Computed values

## wurtzite GaP in P63mc
HSE06 hybrid DFT results
calculated least direct gap: 2.20 eV
experiment: GaP (P63mc): band gap = 2.19 eV (nanostructure, film, 10 K, photoluminescence excitation)

## Lu2MoO6 in C2/c
HSE06 hybrid DFT results
calculated least direct gap: 3.46 eV
density: 8.14 g/cm³
energy above competing phases: 19 meV/atom

## Hf2ZrN4 in Cmcm
HSE06 hybrid DFT results
calculated least direct gap: 1.01 eV
density: 10.03 g/cm³
energy above competing phases: 7 meV/atom

## ordered CdGe0.5Si0.5P2 in I-4
HSE06 hybrid DFT results
calculated least direct gap: 2.08 eV
calculated band gap with spin-orbit coupling: 2.07 eV

## TeSO4 in Cc
HSE06 hybrid DFT results
calculated least direct gap: 4.56 eV

## ZnSiAsP in I212121
HSEsol results
calculated least direct gap: 1.77 eV
calculated band gap with spin-orbit coupling: 1.68 eV
density: 4.17 g/cm³
energy above competing phases: 8 meV/atom

## Ho2S3 (holmium(III) sulfide) in R-3c
HSE06 hybrid DFT results
remark: 4f levels left out
calculated least direct gap: 3.71 eV
calculated band gap with spin-orbit coupling: 3.37 eV
experiment: Ho2S3 (monoclinic, P21/m): band gap = 2.58 eV

## ordered CuIn0.5Al0.5Se2 in I-4
HSE06 hybrid DFT results
calculated least direct gap: 1.51 eV
calculated band gap with spin-orbit coupling: 1.43 eV

## Zn3BeTe4 in I-42m
HSE06 hybrid DFT results
calculated least direct gap: 2.73 eV
calculated band gap with spin-orbit coupling: 2.42 eV

## Bi3AsTe3S3 in R3m
HSE06 hybrid DFT results
calculated least direct gap: 0.40 eV

## Sr3Ga2O6 in I4/mmm
HSE06 hybrid DFT results
calculated least direct gap: 3.57 eV

## LaPaS4 in R-3m
r2SCANh results
calculated least direct gap: 2.66 eV
calculated band gap with spin-orbit coupling: 2.33 eV
density: 5.70 g/cm³
energy above competing phases: -39 meV/atom

## Ga2SnTe in I-42d
HSE06 hybrid DFT results
calculated least direct gap: 0.57 eV
calculated band gap with spin-orbit coupling: 0.37 eV
density: 5.33 g/cm³
energy above competing phases: 33 meV/atom

## NdAgTe2 in P-421m
r2SCANh results
remark: 4f levels left out
calculated least direct gap: 1.65 eV
calculated band gap with spin-orbit coupling: 1.54 eV

## MgCdTeSe in R3m
HSE06 hybrid DFT results
calculated least direct gap: 1.83 eV

## Cu2CdGeTe2Se2 in Fmm2
HSE06 hybrid DFT results
calculated least direct gap: 0.61 eV

## CaNd3O4Se2Br in Amm2
r2SCAN+rVV10 results
remark: 4f levels left out
calculated least direct gap: 1.75 eV

## Lu(SeO3)F in P-1
HSE06 hybrid DFT results
calculated least direct gap: 5.75 eV

## Zn2GaO2N in Cmc21
HSE06 hybrid DFT results
calculated least direct gap: 2.61 eV
calculated band gap with spin-orbit coupling: 2.60 eV
density: 5.79 g/cm³
energy above competing phases: 19 meV/atom

## ordered Mg0.5Hg0.5Se in I-42d
HSEsol results
calculated least direct gap: 1.62 eV
calculated band gap with spin-orbit coupling: 1.50 eV
density: 5.88 g/cm³
energy above competing phases: 23 meV/atom

## ordered AgGaTe1.5S0.5 in C2
HSEsol results
calculated least direct gap: 1.37 eV
calculated band gap with spin-orbit coupling: 1.22 eV
density: 5.87 g/cm³
energy above competing phases: 22 meV/atom

## Ca6ZrO8 in Fm-3m
HSE06 hybrid DFT results
calculated least direct gap: 5.76 eV
calculated band gap with spin-orbit coupling: 5.73 eV

## ordered CuIn0.5Al0.5S2 in I-4
HSE06 hybrid DFT results
calculated least direct gap: 2.11 eV

## LiZnAsO4·H2O in Pna21
r2SCANh results
calculated least direct gap: 5.14 eV
density: 3.31 g/cm³
energy above competing phases: 15 meV/atom

## Ca2Al2O5 (dicalcium aluminate) in Ima2
HSE06 hybrid DFT results
calculated least direct gap: 5.33 eV

## BaCu2O2 in I41/amd
HSE06 hybrid DFT results
calculated least direct gap: 2.59 eV

## MgZnSnO4 in Imma
HSE06 hybrid DFT results
calculated least direct gap: 3.98 eV

## ilmenite-type ZnGeO3 in R-3
HSE06 hybrid DFT results
calculated least direct gap: 4.36 eV
calculated band gap with spin-orbit coupling: 4.17 eV

## Ba3Lu2O6 in Cmce
HSE06 hybrid DFT results
calculated least direct gap: 3.87 eV
calculated band gap with spin-orbit coupling: 3.87 eV

## Dy3GaO6 in Cmc21
HSE06 hybrid DFT results
remark: 4f levels left out
calculated least direct gap: 5.49 eV
calculated band gap with spin-orbit coupling: 5.35 eV

## KPO3 (potassium metaphosphate) in Pnma
HSE06 hybrid DFT results
calculated least direct gap: 6.69 eV
density: 2.35 g/cm³
energy above competing phases: 12 meV/atom
experiment: KPO3 (phase not stated): density = 2.393 g/cm³

## Ag2SiSe3 in Cmc21
HSE06 hybrid DFT results
calculated least direct gap: 1.79 eV